Cd4Hg2SeS5 (P3m1) was studied in Stillinger-Weber (force field), where its volume per atom equals 25.4 A^3/atom.

Within r2SCAN+D3(BJ), orthorhombic hafnium zirconium oxide (HfZr$_3$O$_8$) (Pmm2) is found to have a volume per atom of 12.7 A^3/atom.

Experimentally, ZnS (P63mc) has a volume of 19.81 Å³/atom (4-layer polytype, diffraction). Within PBE, 4H-zinc sulphide is found to have a volume per atom of 20.2 A^3/atom.

Within SevenNet-l3i5 (machine-learned potential), tetragonal Pd-Ni-Ga-Al compound PdNiGaAl (P4mm) (remark: doubtful: it relaxed to a cell whose proportions differ from the given one's by over 8%) is found to have a volume per atom of 13.6 A^3/atom.

orthorhombic PbZnSSe (Pmm2) was studied in PET-OMat-S (machine-learned potential), where its volume per atom equals 26.7 A^3/atom.

Within MACE-MPA-0 (machine-learned potential), cubic Ti-Nb compound TiNb (Pm$\bar{3}$m) is found to have a volume per atom of 17.6 A^3/atom.

Within optB86b-vdW, cubic Li-Pt-Cd compound LiPtCd$_2$ (Fm$\bar{3}$m) is found to have a volume per atom of 17.2 A^3/atom.

Ba2SrZr3O9 (P4/mmm) was studied in r2SCAN, where its volume per atom equals 14.7 A^3/atom.

Within PBEsol, hexagonal chromium thallium telluride (Cr$_3$TlTe$_3$) (P6$_3$/m) is found to have a volume per atom of 22.4 A^3/atom.

hexagonal tin magnesium selenide (SnMgSe$_2$) (P$\bar{6}$m2) was studied in r2SCAN+rVV10, where its volume per atom equals 32.7 A^3/atom.

Within PBEsol, Ge7C (C2/m) is found to have a volume per atom of 19.9 A^3/atom.

Within PET-OMAD-S (machine-learned potential), monoclinic Nb-W-Mo compound Nb$_2$W$_2$Mo (C2/m) ((001)-plane biaxial strain: -3%) is found to have a volume per atom of 15.9 A^3/atom.

CdRh2O4 (Fd-3m) was studied in PBEsol, where its volume per atom equals 12.1 A^3/atom.

monoclinic copper indium aluminum oxide (Cu$_2$InAlO$_4$) (C2/m) ((001)-plane biaxial strain: -0.5%) was studied in r2SCAN, where its volume per atom equals 11.7 A^3/atom.

Within PBEsol, Ag2CuSn (Pmm2) (-1% uniaxial strain along [001]) is found to have a volume per atom of 16.8 A^3/atom.

Within rigid-ion Morse (force field), orthorhombic TiGeO$_4$ (Cmmm) ((010)-plane biaxial strain: -0.5%) is found to have a volume per atom of 9.9 A^3/atom.

tetragonal Ge$_3$SnTi$_2$O$_9$ (P4/mmm) was studied in MACE-MPA-0 (machine-learned potential), where its volume per atom equals 12.3 A^3/atom.

Within r2SCAN, PtHgIn (R3m) is found to have a volume per atom of 22.2 A^3/atom.

Within PBEsol, cubic Laves phase lanthanum dialuminide is found to have a volume per atom of 21.8 A^3/atom.

Within SevenNet-l3i5 (machine-learned potential), CaAu2ZrS4 (Pc) is found to have a volume per atom of 23.7 A^3/atom.

Within PET-MAD-S 1.6 (machine-learned potential), orthorhombic yttrium indium gallium arsenide (Y$_2$In$_3$GaAs$_6$) (Pmm2) (pressurized to 4 GPa) is found to have a volume per atom of 22.1 A^3/atom.

Within rev-vdW-DF2, monoclinic W-Ag compound W$_3$Ag (P2/m) is found to have a volume per atom of 16.2 A^3/atom.

In experiments on unstrained NiTiO3 (R-3), the volume is 10.08 Å³/atom (diffraction). ilmenite nickel(II) titanate (R$\bar{3}$) (uniaxially strained by -2.4% along [1$\bar{1}$00]) was studied in rigid-ion Morse (force field), where its volume per atom equals 10.3 A^3/atom.

tetragonal zinc nickel oxide (ZnNi$_2$O$_4$) (I4$_1$/a) was studied in PBE+U, where its volume per atom equals 10.2 A^3/atom.